Formula & Symmetry & Case & Theory & Remark & Result & expt. \\
\hline
Cs₂PbCl₂At₂ & No. 139 & neutral Cs monovacancy, 35-atom cell & DD-RSH-CAM & doubtful: the k-mesh, or the interpolation on it, may be too coarse & theoretical maximum gap around the Fermi energy 3.159 eV & - \\
foordite tin niobate & - & - & HSE06 hybrid DFT & - & theoretical maximum gap around the Fermi energy 2.657 eV; theoretical E_gap (HOMO-LUMO) 2.657 eV & optical gap = 2.33 eV (roughly, with about 2.45 eV in most powders from a flux, at an unstated temperature, by diffuse reflectance) \\